First-principles data

ZrTiO4 (P2/c), (001) surface, 10.2 Å film by DFT-PBEsol -> γ$_{surf}$ 1.10 J/m²
LiO$_{6}$SbSnTi (R3, #146) by WC (remark: doubtful: it includes the strain energy of another functional's geometry) -> ΔH$_{f}$ -2.00 eV/atom
Pb$_{2}$Se$_{3}$Sn (11$\bar{2}$0) (P$\bar{3}$m1, #164), 4.3 Å film by hybrid DFT (HSE06) -> computed VBM–CBM gap 1.87 eV [measured: Pb2Se3Sn (alloy, Fm-3m): band gap 0.1 eV (film, doped, 2 K, infrared Landau-level magneto-spectroscopy)]
Cr$_{2}$HfN$_{8}$Ti$_{5}$ (I4/mmm, #139) by PET-OMat-S (machine-learned potential) (remark: not the ground state) -> volume per atom 9.8 A^3/atom
B$_{8}$HfMoZr$_{2}$ (Pmmm, #47), Ta substitutional on Zr (site 2 of 2), 12.5% Ta by DFT-PBEsol -> density of states N(E) averaged over approximately E$_{F}$ ± 0.4 eV 0.249 states/eV per atom
BCGeV (R3m, #160) by PBE+D3(BJ) -> lattice parameter a 2.726 Å, c 21.42 Å, mass density 5.289 g/cm^3, mean nearest-neighbour (NN) spacing 1.954 Å, average interlayer spacing 7.141 Å
Nb (Im-3m), (110) surface, 7.0 Å film by DFT-PBE -> work function 4.60 eV [measured: work function 4.63 eV ((110) face)]
N$_{8}$TaW$_{7}$ (Pm, #6), Bi substitutional on W (site 1 of 7), 1 in 14 by DFT (r2SCAN) -> ΔE$_{sub}$ -0.39 eV
Al$_{3}$As$_{3}$Ga$_{2}$P$_{2}$ (Cm, #8) by DFT-PBEsol -> lattice parameter a 13.10 Å, unit cell dimension b 3.951 Å, c 9.672 Å, mass density 3.868 g/cm^3, mean nearest-neighbour (NN) spacing 2.392 Å, β angle of the conventional unit cell 119.5 degrees
Ca$_{3}$CdMgO$_{5}$ (Imm2, #44) by DFT-PBEsol -> average distance between Ca and its 6 nearest neighbours 2.345 Å
NbSe$_{3}$TeW (P3m1, #156), neutral Se vacancy (site 2 of 3), 24-atom cell by PBE+D3(BJ) -> average displacement of first-nearest-neighbor atoms away from the defect site 0.166 Å, largest host-atom relaxation distance 0.200 Å
BiSb$_{3}$Se$_{2}$Te$_{4}$ (Cm, #8), atomically thin sheet, 2 layers by PBEsol+D3(BJ) -> VBM depth below vacuum 4.89 eV
ordered Ga$_{0.8}$Al$_{0.2}$As (R3m, #160) by B3LYP -> computed largest E$_{g}$ near the Fermi energy 1.730 eV, computed ε(lowest unoccupied) − ε(highest occupied) 1.730 eV [measured: Ga0.8Al0.2As (alloy, F-43m): band gap 1.76 eV (film, low temperature, -400 mV bias, photocurrent onset)]
ordered Sn$_{0.6}$Si$_{0.35}$Ge$_{0.05}$ (Pm, #6) by optB88-vdW (remark: doubtful: it includes the strain energy of another functional's geometry) -> ΔH$_{f}$ 0.14 eV/atom
MnCoB4 (Pmm2), (110) surface, 7.1 Å film by DFT-PBEsol (remark: doubtful) -> work function 5.26 eV
WMoSe4 (P-3m1), Br substituting for Se (site 1 of 4), 1 in 24 by PBE+D3(BJ) -> lattice parameter a 3.273 Å, c 25.55 Å, ⟨d⟩ from the doped site to its 3 NNs 2.631 Å, lattice volume change on a per-atom basis -0.210 %